cubic La3Cu3Bi4 (space group I-43d); DFT (PBEsol); lattice constant a 9.943 Å; density 9.752 g/cm³; mean distance to the nearest neighbour 2.854 Å [measured: a = 9.97 Å]
tetragonal Y2NiO4 (space group I4/mmm), using the La2NiO4 cell parameters; HISS; calculated band gap 3.65 eV